Calculated properties

DFT (r2SCAN) predicts that ZrMoMn (space group Imma) has a calculated energy band gap of 0.00 eV.

When GaSb (F-43m) is measured, the band gap is 0.81 eV (zincblende, 4 K). G0W0 from HSE06 with spin-orbit coupling predicts that zinc-blende GaSb (space group F-43m) (start: HSE06) has a calculated energy band gap of 0.72 eV.